[Stillinger-Weber (force field)] Cd3Zn2Se2Te3 (R3m): min. optical phonon freq. at Γ (imag. as negative) = 34.34 cm^-1
[PBEsol] VFe2Pd6 (Fmmm) (remark: doubtful): DOS near EF (about ±0.4 eV) = 0.783 states/eV per atom, degree of spin polarisation around EF = -44.82 %, max. atomic spin moment ms = 2.904 μ_B
[PET-OMat-S (machine-learned potential)] FeCoNi6B4 (Amm2): transverse elastic wave velocity in the polycrystal = 3.503 km/s, Debye temperature ΘD from the average sound velocity = 567.1 K
[HSEsol] Be2MgP2(11-20) slab (P-3m1), film 10.9 angstroms in thickness: calculated energy band gap = 1.57 eV
[r2SCAN] InCdZn2Zr8C4 (Imm2): DOS near EF (about ±0.4 eV) = 0.591 states/eV per atom
[PBEsol] Ge6TeSeS4 (Cm): mixing energy relative to Ge6TeSe5 and Ge6TeS5 in the Cm structure = 2.564 meV atom⁻¹
[r2SCAN] HfCoAs (Pnma), neutral H interstitial, 24-atom cell, from the pure elements: defect formation enthalpy ΔHf = 0.58 eV
[PBEsol] SnGdO (P4/nmm), N substituting for O, substitution level 1/8: DOS near EF (about ±0.4 eV) = 0.289 states/eV per atom, degree of spin polarisation around EF = 3.40 %, total magnetic moment per cell = 55.73 μ_B, max. atomic spin moment ms = 6.824 μ_B
[LDA] Au2BaO2 (I41/amd), neutral Au vacancy, 30 atoms per supercell, pure elements as reference (remark: doubtful: it includes the strain energy of another functional's geometry): defect formation enthalpy ΔHf = 0.98 eV
[HSE06] Ca2IrRhAl (Imm2): volume = 20.4 Å³/atom
[PBEsol+DMFT] Al3RhHf2 (R-3m), Ge substituting for Al, 16.7% Ge-doped: maximum dynamically screened moment of a d shell in the paramagnetic state = 0.060 μ_B, largest unscreened (instantaneous) d-shell local moment = 1.180 μ_B
[PET-OMat-S (machine-learned potential)] B3 MgS: volume = 23.1 Å³/atom; vs expt.: MgS (Fm-3m): volume 17.61 Å³/atom (diffraction)
[AM05] Zr3TiSb2As2 (P3m1), neutral Ti-on-Sb antisite (next to 3 Ti and 3 Zr), 32-atom cell: DOS near EF (about ±0.4 eV) = 0.620 states/eV per atom
[PBEsol] SnHfCd2O6 (R3), neutral O vacancy (site 2 of 2), 30-atom host supercell (remark: doubtful: a label or description may not fit the structure that was computed): calculated largest eigenvalue gap in the neighborhood of the Fermi level = 1.197 eV, calculated energy of the lowest unoccupied state relative to the highest occupied state = 1.197 eV
[HSE06] FeMgRbCsH6 (P3m1): ΔHf = -0.25 eV per atom
[r2SCAN+SOC] Hg2CdSeTe2(100) slab (Cmc21), film 20.2 angstroms in thickness (remark: doubtful: it includes the strain energy of another functional's geometry): surface energy per unit area = 0.13 J/m^2